Calculated properties

Crystal & Space group & Functional & Result & experiment \\
\hline
orthorhombic Ga$_2$AuAgSr & Imm2 & r2SCAN & V/N 21.8 Å^3/atom & - \\
tetragonal CuRu$_2$Zr$_3$ & P4/mmm & r2SCAN & Fermi-level density of states 0.55 per eV per atom & - \\
triclinic C$_{16}$H$_{12}$BrNO & P-1 & r2SCAN+rVV10 & electron effective mass at 4° from the a axis 2.9 m_e; electron effective mass at 3° from the b axis 9.0 m_e & - \\
Mg2AgGa & P4/mmm & r2SCAN & Ag 4d orbital occupancy per atom 9.9; Ag 4d-band center vs. E$_F$ (occupied states) -5.51 eV; Ga 4s orbital occupancy per atom 1.6; Ga 4s-band center vs. E$_F$ (occupied states) -6.20 eV; Ga 4p orbital occupancy per atom 3.2; Ga 4p-band center vs. E$_F$ (occupied states) -2.88 eV & - \\
orthorhombic CrSO$_4$ & Cmcm & r2SCAN+U & average Bader volume of Cr 10.4 Å^3; average Bader volume of S 3.5 Å^3; average Bader volume of O 14.5 Å^3 & - \\
Pd4Cu2Ga & P1 & r2SCAN & distance between nearest copper atoms 2.50 Å; minimum Pd–Ga interatomic distance 2.54 Å; minimum Pd–Cu interatomic distance 2.57 Å; distance between nearest palladium atoms 2.66 Å & - \\
rhombohedral Sn$_3$CoLi$_2$O$_8$ & R-3m & HSE06 & calculated minimum direct band gap 3.10 eV; calculated fundamental gap including spin–orbit effects 3.02 eV & - \\
monoclinic C$_{10}$H$_{10}$MnN$_4$O$_{10}$ & P2$_1$/c & r2SCAN+rVV10 & saturation magnetisation μ_0M_s 0.18 T & - \\
monoclinic Nb$_2$Co$_2$O$_7$ & C2/m & r2SCAN+U & average Bader volume of Co 10.4 Å^3; average Bader volume of Nb 10.3 Å^3; average Bader volume of O 15.1 Å^3 & - \\
brannerite-type V$_2$MgO$_6$ & C2/m & r2SCAN+rVV10 & hole eff. mass (6° from a) 2.8 m_e; b-axis hole mass m$_h$,b 6.5 m_e; valence-band hole effective mass at an angle of 6° to the reciprocal axis c* 30 m_e & - \\
Mn3Ni4Ga & I4/mmm & r2SCAN & Fermi-level density of states 0.38 per eV per atom & - \\
cubic WNiPb$_2$O$_6$ & Fm-3m & HSE06 & magnitude of the largest Ni magnetic moment within atomic spheres 1.74 μ_B & - \\
trigonal RuBi$_2$Ba$_3$O$_9$ & P-3c1 & r2SCAN & E$_f$ -2.01 eV atom⁻¹ & - \\
tetragonal ZrBaN$_2$ & I-42d & HSE06 & calculated minimum direct band gap 3.14 eV; calculated fundamental gap including spin–orbit effects 3.08 eV & ZrBaN2 (P4/nmm): smallest direct gap = 1.99 eV (298 K, diffuse reflectance), band gap = 1.97 eV (polycrystal, optical absorption edge) \\
BaUO4 & Pbcm & r2SCAN & b-axis hole mass m$_h$,b 1.6 m_e; effective hole mass along the crystallographic c axis 3.0 m_e; hole mass along the a-axis 7.5 m_e & - \\
monoclinic CaBrCl & P2$_1$/m & r2SCAN+rVV10 shifted to the HSE06 gap & n(589 nm) nearly ⊥ bc 1.71; principal index of refraction at λ = 589 nm with vibration direction 3° from c 1.75; RI at 589 nm (along b) 1.75 & - \\
hexagonal V$_3$SiC$_2$ & P6$_3$/mmc & r2SCAN & volume-normalised absorption cross-section of a small spherical particle in water over 400–700 nm 13 μm²/μm³; volume-normalised absorption cross-section of a small spherical particle in water over 700–1350 nm 6.8 μm²/μm³ & - \\
HfZrAuN & Cmcm & r2SCAN & interband ε$_2$ at 3 eV 12; interband ε$_2$ at 5 eV 8.5 & - \\
monoclinic GdKP$_4$O$_{12}$ & C2/c & r2SCAN & principal EFG component V$_{zz}$ at the K site -1.28 ×10²¹ V/m²; electric field gradient asymmetry η at the potassium nucleus 0.37; K quadrupolar coupling constant C$_Q$ (absolute value) 1.87 MHz; max. NQR freq. (K) 0.953 MHz; principal EFG component V$_{zz}$ at the Gd site -4.23 ×10²¹ V/m²; electric field gradient asymmetry η at the gadolinium nucleus 0.96 & - \\
orthorhombic Al$_4$Ni$_3$Mn & Pmmm & r2SCAN & maximum ρλ over the transport axes 37.2 ×10⁻¹⁶ Ω m² & - \\
hexagonal Cu$_3$SrSe$_3$ & P6$_3$/m & r2SCAN & V/N 22.9 Å^3/atom & - \\
tetragonal Ga$_2$IrRuY & I-4m2 & r2SCAN & volume-normalised absorption cross-section of a small spherical particle in water over 400–700 nm 18 μm²/μm³; volume-normalised absorption cross-section of a small spherical particle in water over 700–1350 nm 6.4 μm²/μm³ & - \\
cubic InTlAc$_2$ & Fm-3m & r2SCAN & ε′(633 nm) -13; ε$_2$ at 633 nm 21 & - \\
monoclinic Sn$_3$Pt$_2$Sr$_2$ & C2/m & r2SCAN & Pt 5d orbital occupancy per atom 9.2; Pt 5d-band center vs. E$_F$ (occupied states) -3.45 eV; Sn 5s orbital occupancy per atom 1.6; Sn 5s-band center vs. E$_F$ (occupied states) -7.55 eV; Sn 5p orbital occupancy per atom 3.0; Sn 5p-band center vs. E$_F$ (occupied states) -3.11 eV & - \\